DFT results

When Ga2In2S3Se [No. 156] (external pressure of 3 GPa) is calculated with r2SCAN+D3(BJ), the cell volume per atom is 22.9 Å³/atom.
When LiBeAs (lithium beryllium arsenide) [No. 129] (+1.5% equibiaxial strain in (100)) is calculated with PET-OMat-S (machine-learned potential), the cell volume per atom is 14.9 Å³/atom. Experimentally, unstrained LiBeAs (P4/nmm) has a volume of 14.57 Å³/atom (diffraction).
When Sr2Ba2SbBr5 [No. 71] is calculated with PET-OMat-S+D3(BJ) (machine-learned potential), the cell volume per atom is 38.1 Å³/atom.
When Ba2IrZnO6 (barium iridium zinc oxide) [No. 225] (+2% equibiaxial strain in (001)) is calculated with DFT (r2SCAN) (remark: not the ground state), the cell volume per atom is 13.5 Å³/atom.
When the Ta-V-Ir-Al compound TaVIr6Al4 [No. 139] (uniaxial strain ε = +1.2% along [001]) is calculated with rMS-RPBEl, the cell volume per atom is 13.9 Å³/atom.
We ran PET-OMAD-S (machine-learned potential) on the Ti-Pb compound Ti5Pb [No. 65] and found that its cell volume per atom is 17.6 Å³/atom.
We ran r2SCAN+D3(BJ) on Te5Se3O16 [No. 6] and found that its cell volume per atom is 15.4 Å³/atom.
We ran PET-OMAD-S (machine-learned potential) on the La-Ru-Sn compound LaRuSn3 [No. 107] and found that its cell volume per atom is 24.5 Å³/atom. When LaRuSn3 (Pm-3n) is measured, the volume is 23.34 Å³/atom (diffraction).
When the Pt-Ni-In compound Pt3Ni2In [No. 123] is calculated with DFT-PBEsol, the cell volume per atom is 14.2 Å³/atom.
We ran hybrid DFT (HSE06) on RbKAuBi [Ama2] and found that its cell volume per atom is 38.4 Å³/atom.
When Y3AlN (yttrium aluminum nitride) [No. 221] is calculated with DFT-PBEsol, the cell volume per atom is 21.1 Å³/atom.
When YFAt2 [No. 8] is calculated with r2SCAN+D3(BJ), the cell volume per atom is 29.8 Å³/atom.
We ran GFN1-xTB (tight binding) on Ga5P2As2Sb [No. 160] (external pressure of 6 GPa) and found that its cell volume per atom is 22.4 Å³/atom.
When the Re-Ni compound ReNi8 [No. 139] is calculated with MACE-MPA-0 (machine-learned potential), the cell volume per atom is 11.3 Å³/atom.
We ran DFT-PBEsol on Ba2CuO3 [Immm] (+0.75% biaxial strain in the (001) plane) and found that its cell volume per atom is 16.7 Å³/atom.
We ran DFT (r2SCAN) on TiMoSi2 (titanium molybdenum silicide) [No. 25] and found that its cell volume per atom is 14.5 Å³/atom.
When Ti3WCu2 [P4/mmm] is calculated with BLYP, the cell volume per atom is 15.8 Å³/atom.
When ringwoodite (magnesium orthosilicate) (uniaxial strain ε = +3% along [111]) is calculated with DFT-PBEsol, the cell volume per atom is 9.6 Å³/atom. Measurements on unstrained Mg2SiO4 (Fd-3m) find a volume of 9.36 Å³/atom (diffraction).
We ran MACE-MPA-0 (machine-learned potential) on the Sr-Pt-Al compound Sr2PtAl [No. 160] and found that its cell volume per atom is 34.0 Å³/atom.
We ran PET-OMat-S+D3(BJ) (machine-learned potential) on Ca2SnO4 (calcium orthostannate) [No. 55] and found that its cell volume per atom is 13.2 Å³/atom. Experimentally, it has a volume of 13.02 Å³/atom (diffraction).
When the Mn-Fe-Zn compound MnFeZn4 [No. 123] is calculated with hybrid DFT (HSE06) (remark: doubtful), the cell volume per atom is 14.5 Å³/atom.
We ran DFT-PBEsol on Co2Al2SnSi (cobalt aluminum tin silicide) [No. 74] and found that its cell volume per atom is 14.7 Å³/atom.
We ran MS-B86bl on TiAl (titanium aluminide) [No. 194] and found that its cell volume per atom is 16.8 Å³/atom.
We ran MACE-MPA-0 (machine-learned potential) on InAl3As4 (indium aluminum arsenide) [No. 38] and found that its cell volume per atom is 24.7 Å³/atom.